{"formula": "antifluorite lithium selenide", "case": "+2% biaxial strain in the (111) plane", "xc": "GW (G0W0@PBE)", "calculated bandgap [eV]": 4.45}
{"formula": "bcc niobium", "case": "at 12 GPa", "xc": "r²SCAN", "volume [A^3/atom]": 17.0, "observed": "Nb (Im-3m) at ambient pressure: volume 17.98 Å³/atom (diffraction)"}
{"formula": "antifluorite lithium telluride", "xc": "GGA-PBE", "remark": "without LO-TO splitting", "highest Γ-point phonon frequency [cm⁻¹]": 295}
{"formula": "antifluorite Rb2Te", "sg": "Fm-3m", "xc": "GGA-PBE", "Voigt–Reuss–Hill shear modulus [GPa]": 5.50, "Young's modulus (Voigt–Reuss–Hill average) [GPa]": 14.22, "C11 [GPa]": 19.64, "C12 [GPa]": 7.28, "C44 [GPa]": 5.09}
{"formula": "Hf2Ir", "sg": "I4/mcm, No. 140", "xc": "r2SCAN+rVV10", "remark": "doubtful: it includes the strain energy of another functional's geometry", "heat of formation [eV per atom]": -0.74}
{"formula": "cubic boron arsenide", "sg": "F-43m, No. 216", "case": "at 10 GPa", "xc": "revPBE", "reciprocal of the direction-averaged inverse hole effective mass [m_0]": 0.238}
{"formula": "W2MoN3", "sg": "P-6m2, No. 187", "xc": "DFT-LDA", "heat of formation [eV per atom]": -0.62}
{"formula": "Na4H3Cl", "sg": "Pm-3m, No. 221", "xc": "GGA-PBEsol", "reciprocal of the direction-averaged inverse hole effective mass [m_0]": 1.299, "Voigt–Reuss–Hill shear modulus [GPa]": 17.44, "Young's modulus (Voigt–Reuss–Hill average) [GPa]": 42.20, "maximum zone-centre phonon frequency ω_max of the modelled cell [cm⁻¹]": 661.2, "alloy formation enthalpy from the Fm-3m parent compounds NaCl and NaH [meV per atom]": 67.09, "Poisson's ratio (Voigt–Reuss–Hill average)": 0.210}
{"formula": "CaAuBi", "sg": "F-43m, No. 216", "xc": "PET-OMAD-S (machine-learned potential)", "volume [A^3/atom]": 26.7, "observed": "volume 26.80 Å³/atom (diffraction)"}
{"formula": "white tin (tin)", "case": "at 6 GPa", "xc": "GGA-PBE", "calculated bandgap [eV]": 0.00, "observed": "Sn (I41/amd) at ambient pressure: band gap 0 eV (a metal, no gap)"}
{"formula": "WTiN", "sg": "Pmn21", "case": "on the lattice of ZrTiN", "xc": "AM05+SOC", "calculated bandgap [eV]": 0.00}
{"formula": "3C-silicon carbide", "xc": "PET-MAD-S 1.6 (machine-learned potential)", "volume [A^3/atom]": 10.3, "observed": "volume 10.35 Å³/atom (diffraction)"}
{"formula": "Ga4As3P", "sg": "P-43m", "xc": "DFT-LDA", "calculated bandgap [eV]": 0.79, "observed": "Ga4As3P (alloy, F-43m): band gap 1.72 eV (film, photoluminescence)"}
{"formula": "AgAl3", "sg": "I4/mmm, No. 139", "xc": "r²SCAN", "calculated bandgap [eV]": 0.00}
{"formula": "wurtzite zinc oxide", "sg": "P63mc, No. 186", "case": "at 4 GPa", "xc": "GGA-PBEsol", "calculated bandgap [eV]": 0.72, "observed": "ZnO (P63mc) at ambient pressure: band gap 3.4 eV (298 K)"}
{"formula": "bismuth oxyselenide (Bi2O2Se)", "sg": "I4/mmm, No. 139", "case": "+2.25% biaxial strain in the (001) plane", "xc": "PBE+D4", "remark": "doubtful: the gap is so narrow that the bands may be inverted", "electron band mass [m_0]": 0.14, "observed": "unstrained Bi2O2Se (body-centred tetragonal, I4/mmm): electron mass 0.14 m_e (single crystal, in the basal plane, 10 K, ARPES)"}